Calculated properties

Formula & Symmetry & System & Theory & Remark & Result & observed \\
\hline
K2LiEuI6 & Fm-3m & - & r2SCAN+U & - & magnetic ordering (Curie) temperature 9.3 K; mean-field estimate of the ordering temperature 12 K; paramagnetic Curie temperature θ_p 12 K; width of the magnon spectrum 1.9 meV & - \\
BaIrO5 & P-1 & - & r²SCAN & - & Ir quadrupolar coupling magnitude 132 MHz; highest Ir NQR frequency 69.2 MHz & - \\
tetragonal rutile tin dioxide & - & Va_Sn center, at the chemical potential limit most favorable to the defect & r2SCAN with HSE06 band edges & - & E_form at the VBM (q = +2) 7.22 eV & - \\
Fe3Co4Pt & P4/mmm & - & r2SCAN + spin-orbit coupling & - & anisotropy constant K 0.69 MJ/m³; magnetic anisotropy energy (MAE) 0.058 meV per magnetic atom & - \\
D022 VAl3 & I4/mmm & - & r2SCAN0 & - & ΔE_f -0.42 eV atom⁻¹ & formation enthalpy -111 kJ/mol, or -0.288 eV per atom (at 298 K, by calorimetry) \\
amorphous Co81P19 & - & - & r²SCAN & a learned potential made the glass & Young's modulus of elasticity 144.012 GPa & - \\
BiNbO4 & P-1 & Ti on Nb's site, site 2i at 0.26 0.67 0.18, in the growth that favours it most & r2SCAN with HSE06 band edges & - & E_form at the VBM (q = -1) 1.95 eV & - \\
strontium yttrium oxide (SrY2O4) & Fd-3m & O_i center, at the chemical potential limit most favorable to the defect & r2SCAN with HSE06 band edges & - & E_form at the VBM (q = +1) 0.77 eV & - \\
I-copper tungsten sulfide & - & - & GW (G0W0 from r2SCAN) & - & calculated direct gap E_g^dir 2.90 eV; calculated band gap including spin-orbit coupling 2.51 eV; calculated E_g^dir (with SOC) 2.87 eV & optical gap 2.1 eV (roughly, at an unstated temperature, by diffuse reflectance, on a powder) \\
Ba5SrO6 & C2/m & Ba_Sr center, at the chemical potential limit most favorable to the defect & r2SCAN with HSE06 band edges & Its formation energy is below zero at every Fermi level, so either the crystal takes up this defect in bulk, or a competing phase that would limit it isn't listed & E_form at the VBM (q = 0) -0.11 eV & - \\
YSc3O6 & Ia-3 & Mn_Sc center, at the chemical potential limit most favorable to the defect & r2SCAN with HSE06 band edges & further charges may be stable & E_form at the VBM (q = +1) -1.31 eV; E_form at the VBM (q = 0) 0.88 eV & - \\
Cu7Ag & Cmmm & - & r²SCAN & - & lowest plasmon energy 9.44 eV & - \\
Fm-3m PbSe(100) on Ia-3 Sc2O3(100) & - & - & r2SCAN+rVV10 with HSE06 band edges & this method missed its lab check & conduction band offset (PbSe relative to Sc2O3) -2.50 eV & - \\
Ti2CoNi & Amm2 & - & r²SCAN & - & paramagnetic Curie temperature θ_p 87 K & - \\
Ag5AuSn2 & Pbam & - & r²SCAN & - & EFG tensor eigenvalue V_zz for Au -2.90 ×10²¹ V/m²; Au quadrupolar asymmetry parameter η_Q 0.98; Au quadrupolar coupling magnitude 38.3 MHz; highest Au NQR frequency 22.0 MHz & - \\
Mg2Rh5BeB2 & P4/mbm & hole carriers & r2SCAN + spin-orbit coupling & The undoped crystal's own electrons and holes change the coefficient by 10 μV/K or more up to 10²¹ per cm³ at 300 K, up to 10²¹ at 600 K and up to 10²¹ at 900 K, and the second set's often at heavier doping and lower temperature too. Those values hang on the overlap, and on giving electrons and holes the same relaxation time. r2SCAN can close a real gap & max. power factor/τ (T = 600 K) 0.72 ×10¹⁰ W/(m K² s); max. power factor/τ (T = 900 K) 2.6 ×10¹⁰ W/(m K² s) & - \\